Simulation summary

[vdW-DF-cx] monoclinic Cd3Te5Zn2 (Cm, monoclinic), (100) biaxial strain, ε = +1.6%: theoretical bandgap energy = 0.74 eV; vs experiment: Zn0.40Cd0.60Te (alloy, F-43m): band gap 1.84 eV (film, 4.5 K, exciton photoluminescence plus binding energy)
[MACE-MPA-0 (machine-learned potential)] tetragonal BiKNb2O6 (I-42m, tetragonal): volume per atom = 13.5 Å³ per atom
[GGA-PBEsol] tetragonal Au3CoZr2 (P4mm, tetragonal): ΔHf = -0.51 eV atom⁻¹
[LDA (VWN)] cubic C4HfSi3 (P-43m, cubic), Imm2 chemical order, 50% hetero-pairs (remark: doubtful: it includes the strain energy of another functional's geometry): energy relative to the ordered Amm2 structure = 1.288 meV per atom
[GFN1-xTB (tight binding)] rhombohedral Pt6Se (R-3m, rhombohedral): incompressibility = 175 GPa
[MACE-MPA-0 (machine-learned potential)] rhombohedral Al9CuRh5 (R3, rhombohedral), at 9 GPa: volume per atom = 14.8 Å³ per atom
[MS0] Co2PtGeSi2 (P4/mmm) (remark: doubtful: it includes the strain energy of another functional's geometry): ΔHf = -0.12 eV atom⁻¹
[optB88-vdW] VRh (P4/mmm): volume per atom = 13.7 Å³ per atom; vs experiment: volume 13.58 Å³/atom (diffraction)
[HSE] monoclinic Cr3Se2Te2 (C2/m, monoclinic), FM spin arrangement: theoretical bandgap energy = 0.00 eV
[TPSSh] rhombohedral Sb2Se2Te (R-3m, rhombohedral), at 2 GPa: theoretical bandgap energy = 0.50 eV
[TPSS] trigonal C4SiTi2W (P3m1, trigonal): theoretical bandgap energy = 0.00 eV
[GGA-PBEsol] ZrPdPtTl (F-43m): N(E) within ~0.2 eV of EF = 0.622 states/eV per atom, mean Fermi speed = 4.527 10⁵ m/s
[r²SCAN] MgHg2Zn2Se5 (R3m), on the lattice of CdHg2Zn2Se5: incompressibility = 50 GPa
[GGA-PBEsol] Ag2Si3 (P63/mmc): density = 5.571 g/cm³, mean nearest-neighbour distance = 2.513 Å, a-axis lattice constant = 3.757 Å, unit cell dimension c = 14.63 Å, d_avg (Si site to first-shell neighbours) = 2.601 Å
[PET-OMat-S (machine-learned potential)] Pt2Ga (P63/mmc): ΔHf = -0.49 eV atom⁻¹
[GGA-PBEsol] TiMnPdCd (Pmmm), -0.75% biaxial strain in the (010) plane (remark: doubtful): net magnetization = 0.27 μB per atom